formula & symmetry & case & method & remark & result & experiment \\
\hline
ZrSi$_3$CGe$_3$ & P3m1 & - & GFN1-xTB (tight binding) & - & VRH shear modulus G 28.93 GPa; E$_{VRH}$ 78.19 GPa; second-order elastic constant C$_{11}$ 144.6 GPa; second-order elastic constant C$_{12}$ 69.43 GPa; second-order elastic constant C$_{13}$ 47.47 GPa & - \\
Cd$_2$PtSn & Cmc2$_1$ & +1% uniaxial strain along [001] & GGA-PBEsol & - & electronic DOS in a window of about ±0.2 eV centered on the Fermi energy 0.336 states/eV per atom & - \\
NiGeO$_3$ & R32 & R32 order with 88% unlike pairs & r2SCAN+rVV10 & not the ground state; doubtful: it includes the strain energy of another functional's geometry & ΔE relative to the R$\bar{3}$ ordered structure (25% unlike pairs) 59.84 meV per atom & - \\
BaIrF6 & R-3m & - & SevenNet-0 (machine-learned potential) & - & atomic volume 16 A^3/atom & BaIrF6 (R-3): volume 14.38 Å³/atom (293 K, diffraction) \\
Li$_2$PbO$_3$ (lithium metaplumbate) & Cmc2$_1$ & on the lattice of Li2GeO3 & GGA-PBEsol & - & frequency of the lowest Γ-point optical mode (negative values denote imaginary frequencies) 45.79 cm⁻¹ & - \\
UNi4Sn & F-43m & - & MACE-MPA-0 (machine-learned potential) & - & atomic volume 15 A^3/atom & - \\
Nb$_2$MoGa$_2$ & P4/mbm & - & PET-OMAD-S (machine-learned potential) & - & VRH shear modulus G 84.62 GPa; E$_{VRH}$ 219.5 GPa; second-order elastic constant C$_{11}$ 251.7 GPa; second-order elastic constant C$_{12}$ 186.9 GPa; second-order elastic constant C$_{13}$ 120.3 GPa; second-order elastic constant C$_{33}$ 266.4 GPa & - \\
Li$_2$SiSO$_6$ & R3 & - & HSE & - & theoretical band-gap energy 7.2 eV & - \\
Mn$_3$FePt$_4$ & P4/mmm & - & TASK & not the ground state & electronic DOS in a window of about ±0.2 eV centered on the Fermi energy 0.351 states/eV per atom; spin polarization near the Fermi level -38.21 %; largest on-site spin moment 4.196 μB & - \\
epsilon-dititanium nitride & - & -2.4% biaxial strain in the (100) plane & SG4 & - & atomic volume 12 A^3/atom & unstrained Ti2N (P42/mnm): volume 12.37 Å³/atom (diffraction) \\
GeSe (germanium(II) selenide) & P6$_3$/mmc & -2.4% biaxial strain in the (10-10) plane & HSE & - & atomic volume 22 A^3/atom & unstrained GeSe (Pnma): volume 22.91 Å³/atom (diffraction) \\
Li$_2$HfZr$_3$N$_6$ & Cm & - & HSE & - & theoretical minimum direct energy gap 2.900 eV & - \\
güggenite (MgCu$_2$O$_3$) & - & - & GGA-PBEsol & - & atomic volume 10 A^3/atom & volume 9.94 Å³/atom (diffraction) \\
TaTi7N4 & P3m1 & - & r2SCAN+SOC & - & enthalpy of formation -1.4 eV atom⁻¹ & - \\
Lu$_2$Re$_2$C$_3$ & C2/m & - & SevenNet-l3i5 (machine-learned potential) & - & enthalpy of formation -0.4 eV atom⁻¹ & - \\
SrPb$_2$SnTe$_3$S & Pm & - & LDA & - & theoretical band-gap energy 0.8 eV & - \\
HfPoSe4 & P2/m & - & LDA & doubtful & CBM effective mass 0.23 m_e & - \\
CO$_2$ (carbon dioxide) & Pnma & at 2 GPa & MACE-MPA-0+D3(BJ) (machine-learned potential) & doubtful: it relaxed to a cell whose proportions differ from the given one's by over 8% & atomic volume 14 A^3/atom & CO2 (Pa-3) at ambient pressure: volume 14.82 Å³/atom (150 K, diffraction) \\
Mn2NiGe & P4/mmm & - & GGA-PBEsol & - & volumetric magnetocrystalline anisotropy K$_{mc}$ (positive for easy axis, negative for easy plane) 2.130 MJ/m³; orbital moment m$_{orb}$ of the most strongly magnetic element 0.016 μB; Poisson's ratio (Hill) 0.279; isotropic aggregate V$_P$ 5.832 km s⁻¹; shear sound speed (polycrystalline) 3.228 km s⁻¹; Debye temperature (elastic) 471.4 K & - \\
Co3Al2 & P4/mmm & - & PBEsol+SOC & - & electronic DOS in a window of about ±0.2 eV centered on the Fermi energy 0.679 states/eV per atom; largest on-site spin moment 1.777 μB; maximum absolute m$_{orb}$ over all atomic sites 0.072 μB & - \\
B-type yttrium sesquioxide & - & at 20 GPa & LDA & - & hole conductivity effective mass (directional harmonic mean) 1.916 m_e & - \\
Mo$_2$Re$_2$S$_7$Te & Pm & - & HSE06+D3(BJ) & - & atomic volume 17 A^3/atom & - \\
Ba2SrCdTe4 & Imma & Imma order with 62% unlike pairs & PET-OMat-S (machine-learned potential) & - & atomic volume 39 A^3/atom & - \\
Sb$_3$AsSe$_3$ & R$\bar{3}$m & on the lattice of Sb3AsTe3 & LDA & - & theoretical band-gap energy 0.0 eV & - \\
AlBSb$_2$ & R3m & - & BLYP & - & electronic DOS in a window of about ±0.2 eV centered on the Fermi energy 0.028 states/eV per atom & - \\
SrFe2Se4 & I4/m & +1.6% biaxial strain in the (001) plane & SevenNet-0 (machine-learned potential) & - & atomic volume 25 A^3/atom & - \\
AuScO$_2$ & R$\bar{3}$m & on the lattice of AgScO2 & GW (G0W0@PBE) & - & theoretical band-gap energy 2.9 eV & - \\
GaAl6P4As3 & R3m & - & vdW-DF-C09 & doubtful: it includes the strain energy of another functional's geometry & enthalpy of formation -0.5 eV atom⁻¹ & - \\
Sn3Cd3SSe5 & P3m1 & on the lattice of Pb3Cd3SSe5 & r²SCAN & - & avg. NN distance r$_{NN}$ 2.736 Å; ⟨d⟩ from the Sn site to its 4 NNs 2.907 Å & - \\
YSc$_2$InN$_4$ & Cm & - & optB88-vdW & - & CBM effective mass 0.42 m_e & - \\
AgIn$_5$ & Cmmm & - & r²SCAN & - & atomic volume 24 A^3/atom & - \\
C10H6P4O4 & Fmmm & - & HISS & - & theoretical band-gap energy 0.7 eV & - \\